Calculated properties

compound  symmetry  system  functional  remark  result  observed
GaB2P2Sb  P3m1  -  DFT-HSE06  -  calculated smallest direct gap 1.179 eV; hole mass (harmonic mean over directions) 0.240 m_e; shear modulus (Hill average) 88.14 GPa; Young's modulus (Hill average) 209.5 GPa; elastic constant C11 229.9 GPa; elastic constant C12 51.57 GPa  -
Nb$_2$TaTiGe$_2$  P4mm  -  DFT (LDA)  -  volume 16.4 Å³ per atom  -
Al$_4$PAs$_3$  P3m1  -  DFT-PBEsol  -  electron effective mass 0.34 electron masses  -
Ge2NiCl6  P-3  -  HSEsol  -  magnetic moment 0.22 μB per atom  -
cadmoselite (cadmium selenide)  -  +1% uniaxial deformation along [1$\bar{1}$00]  PBEsol on HSE06 bands + SOC  -  electron mobility at 300 K (mean over directions) 725.8 cm²/(V s); electron mobility at 300 K (along the stress) 734.1 cm²/(V s); electron mobility at 300 K (across the stress, on average) 721.7 cm²/(V s); hole mobility at 300 K (mean over directions) 40.49 cm²/(V s); hole mobility at 300 K (along the stress) 33.27 cm²/(V s); hole mobility at 300 K (across the stress, on average) 44.10 cm²/(V s)  unstrained CdSe (P63mc): electron mobility 650 cm²/(V s) (295 K), hole mobility 50 cm²/(V s) (300 K)
CdMg$_2$  C2/c  -  HISS  -  volume 21.8 Å³ per atom  -
PtSnS$_2$Te$_2$  P2/m  -3.6% [100] uniaxial strain, lateral dimensions fixed  r2SCAN+D3(BJ)  doubtful: the gap is so narrow that the bands may be crossed or inverted  calculated smallest direct gap 0.253 eV  -
GaTi$_4$C$_2$As  P$\bar{6}$m2  -  DFT-HSE06  -  calculated band gap 0.00 eV  -